DFT results

1. LiB2C5N [Amm2]: DFT (r2SCAN) ρ_calc 2.15 g cm⁻³, energy relative to competing phases 66 meV/atom, cohesive energy 6.70 eV atom⁻¹
2. Pd4Hg5Te [P-4m2]: r2SCAN+rVV10 compression modulus 98 GPa
3. triclinic Hf2GaO4 [No. 1]: DFT (r2SCAN) volume per atom 12.9 Å3/atom
4. (10-10)-oriented hexagonal Mn5Ge3C surface [No. 193]: DFT (r2SCAN) vacuum work function 4.64 eV
5. cubic Ti7NiN8 [No. 225]: DFT (r2SCAN) (remark: the magnetic order is undecided) net spin moment 0.17 Bohr magnetons per atom
6. orthorhombic CuPtTa [No. 40]: DFT (r2SCAN) ρ_calc 16.37 g cm⁻³, energy relative to competing phases 42 meV/atom, cohesive energy 6.27 eV atom⁻¹, density of states at the Fermi energy 0.35 per eV per atom
7. tetragonal Mn2SrGe [No. 129]: DFT (r2SCAN) net spin moment 0.45 Bohr magnetons per atom
8. trigonal Ga2Fe9Mg [No. 164]: DFT (r2SCAN) ρ_calc 7.45 g cm⁻³, energy relative to competing phases 82 meV/atom, cohesive energy 4.12 eV atom⁻¹, density of states at the Fermi energy 0.45 per eV per atom
9. Co2NiIn7 [I4/mmm]: DFT (r2SCAN) largest local moment 1.38 Bohr magnetons, saturation magnetization 0.00 T, Fermi-level spin polarization magnitude 0.00 %, energy advantage of parallel spin alignment over the best alternative arrangement -61 meV per magnetic atom
10. cubic CoVLiGe [No. 216], j: 0.3, double counting: fixed, bands: pbesol, kelvin: 600: PBEsol+DMFT at 600 K with J = 0.3 eV and a fixed double counting percentage of magnetic-ion-derived states at the poorer edge of the DMFT gap E_g, reported as 0 if E_g is zero or set by a wide band 0.00 %
11. trigonal GaCr6MgLiC3 [No. 149], double counting: fixed, bands: pbesol, kelvin: 600: PBEsol+DMFT at 600 K with a fixed double counting, paramagnetic theoretical paramagnetic-phase band gap from dynamical mean-field theory 0.0 eV, DMFT mass enhancement 2.11, DMFT Sommerfeld coefficient C_el/T per formula unit 109.9 mJ/(mol K²), largest PM-state long-lived site magnetic moment along one axis calculated with DMFT 1.05 Bohr magnetons, largest unscreened (instantaneous) local moment along one axis within DMFT 2.27 Bohr magnetons
12. tetragonal AgBO2 [No. 119]: DFT (r2SCAN) volume per atom 9.8 Å3/atom
13. cubic GeO2 [No. 205]: hybrid DFT (HSE06) theoretical E_gap 3.19 eV; vs lab value: GeO2 (rutile, P42/mnm): band gap 4.68 eV (10 K, optical absorption)
14. orthorhombic SnCa8O10 [No. 51], spin-unpolarized: DFT (r2SCAN) E_f -3.00 eV atom⁻¹
15. cubic Si3As4 [No. 215]: r2SCAN+rVV10 net spin moment 0.00 Bohr magnetons per atom
16. Hf3O4 [Cmc21]: DFT (r2SCAN) ρ_calc 10.32 g cm⁻³, energy relative to competing phases 79 meV/atom, cohesive energy 7.54 eV atom⁻¹, density of states at the Fermi energy 0.11 per eV per atom